Simulation summary

Compound & Symmetry & Case & Theory & Remark & Result & expt. \\
\hline
Ti4ZnCoN2 & Amm2 & +1.2% biaxial strain in the (010) plane & BEEF-vdW & - & density of states within about 0.2 eV of the Fermi level 0.628 states/eV per atom & - \\
tetragonal MgZrZn intermetallic & P4/nmm, tetragonal & +2.4% (001) biaxial strain & r²SCAN & - & density of states within about 0.2 eV of the Fermi level 0.664 states/eV per atom; mean in-plane stress, positive in tension 0.569 GPa & - \\
rhombohedral TaB$_2$ (tantalum boride) & R-3m, rhombohedral & - & PBEsol & - & density of states within about 0.2 eV of the Fermi level 0.398 states/eV per atom; mean Fermi velocity 5.790 10⁵ m/s; shear modulus (Hill average) 181.0 GPa; Young's modulus (Hill average) 442.9 GPa; elastic constant C11 438.6 GPa; elastic constant C12 169.0 GPa & TaB2 (P6/mmm): shear modulus = 228 GPa (powder), Young's modulus = 551 GPa \\
hexagonal V$_4$AgCuC$_2$ (vanadium silver copper carbide) & P-6m2, hexagonal & - & HISS & - & density of states within about 0.2 eV of the Fermi level 0.582 states/eV per atom & - \\
trigonal AgZrSe$_2$ (silver zirconium selenide) & P-3m1, trigonal & - & HISS & - & density of states within about 0.2 eV of the Fermi level 0.351 states/eV per atom; mean Fermi velocity 5.981 10⁵ m/s; shear modulus (Hill average) 24.87 GPa; Young's modulus (Hill average) 67.31 GPa; elastic constant C11 125.3 GPa; elastic constant C12 52.21 GPa & - \\
tetragonal CoO (cobalt oxide) & P4$_2$/mmc, tetragonal & cell parameters taken from CrO & OFR2 & - & density of states within about 0.2 eV of the Fermi level 0.896 states/eV per atom; mean Fermi velocity 1.499 10⁵ m/s; spin polarisation near the Fermi level -60.00 %; largest spin moment on one atom 1.224 μB & unstrained CoO (NaCl type): ordered moment = 3.8 μB (for Co, low temperature, type 2 structure, moment 11.5 deg from [001], neutron diffraction) \\
Nb2AlC & R3m & - & SCAN & - & density of states within about 0.2 eV of the Fermi level 0.364 states/eV per atom; mean Fermi velocity 5.237 10⁵ m/s & - \\
tetragonal Y$_3$Ir$_2$Zn intermetallic & P4/mmm, tetragonal & - & WC & doubtful & density of states within about 0.2 eV of the Fermi level 0.562 states/eV per atom & - \\
tetragonal Al$_4$AsS$_3$ & I4/mmm, tetragonal & +2.4% [001] uniaxial strain & HSEsol & - & density of states within about 0.2 eV of the Fermi level 0.287 states/eV per atom; energy relative to the unstrained cell 3.958 meV/atom; uniaxial stress, positive in tension 2.690 GPa & - \\
tetragonal CaAgCuSi$_2$ (calcium silver copper silicide) & I-4m2, tetragonal & - & r²SCAN & - & density of states within about 0.2 eV of the Fermi level 0.270 states/eV per atom & - \\
tetragonal SrPtGe$_3$ (strontium platinum germanide) & I4mm, tetragonal & +2.4% [001] uniaxial strain & WC & - & density of states within about 0.2 eV of the Fermi level 0.324 states/eV per atom; energy relative to the unstrained cell 3.060 meV/atom; uniaxial stress, positive in tension 2.067 GPa & - \\
LaYGa2Si2 & P-3m1 & - & rev-vdW-DF2 & - & density of states within about 0.2 eV of the Fermi level 0.233 states/eV per atom & - \\
tetragonal Y$_2$PtZn intermetallic & P4/mmm, tetragonal & - & HSE06 & - & density of states within about 0.2 eV of the Fermi level 0.434 states/eV per atom; mean Fermi velocity 5.993 10⁵ m/s; shear modulus (Hill average) 39.30 GPa; Young's modulus (Hill average) 101.4 GPa; elastic constant C11 138.5 GPa; elastic constant C12 65.99 GPa & - \\
Ga4NAs3 & Amm2 & on the lattice of Al4NAs3 & r2SCAN-L & - & density of states within about 0.2 eV of the Fermi level 0.112 states/eV per atom & - \\
orthorhombic YRuIr intermetallic & Imma, orthorhombic & under biaxial strain of +3% in the (001) plane, other dimensions fixed & OFR2 & - & density of states within about 0.2 eV of the Fermi level 1.027 states/eV per atom & - \\
ZnTiGa2 & P4/mmm & on the lattice of MgTiGa2 & LDA & - & density of states within about 0.2 eV of the Fermi level 0.314 states/eV per atom; mean Fermi velocity 6.434 10⁵ m/s & - \\
orthorhombic LaYPt$_2$ intermetallic & Amm2, orthorhombic & under biaxial strain of +1.6% in the (001) plane, other dimensions fixed & PBEsol & - & density of states within about 0.2 eV of the Fermi level 0.660 states/eV per atom; mean Fermi velocity 4.809 10⁵ m/s; energy relative to the unstrained cell 7.834 meV/atom; mean in-plane stress, positive in tension 3.281 GPa & - \\
tetragonal Nb$_3$Pd$_2$ intermetallic & I4/mmm, tetragonal & - & AM05 & - & density of states within about 0.2 eV of the Fermi level 0.762 states/eV per atom & - \\
tetragonal Ir$_4$Ga$_3$Al intermetallic & P4/mmm, tetragonal & - & WC+SOC & - & density of states within about 0.2 eV of the Fermi level 0.364 states/eV per atom & - \\
orthorhombic ZrTi$_3$C$_4$ (zirconium titanium carbide) & Cmmm, orthorhombic & - & r²SCAN & - & density of states within about 0.2 eV of the Fermi level 0.133 states/eV per atom & - \\
rhombohedral Mg$_2$Pb$_3$ intermetallic & R-3m, rhombohedral & +1.2% shear deformation between [0001] and [11-20] & r²SCAN & - & density of states within about 0.2 eV of the Fermi level 0.466 states/eV per atom; energy relative to the unstrained cell -0.534 meV/atom; shear stress -0.285 GPa & - \\
tetragonal ZrTiAl$_6$ intermetallic & P4/mmm, tetragonal & - & PBEsol & doubtful & density of states within about 0.2 eV of the Fermi level 0.556 states/eV per atom & - \\
Sr2MnO3 & Immm & +0.5% uniaxial strain along [010] & MS1 & - & density of states within about 0.2 eV of the Fermi level 0.129 states/eV per atom; spin polarisation near the Fermi level 11.06 %; largest spin moment on one atom 3.181 μB & - \\
NbRuNiAl & P4mm & - & WC & - & density of states within about 0.2 eV of the Fermi level 0.878 states/eV per atom; mean Fermi velocity 3.251 10⁵ m/s & - \\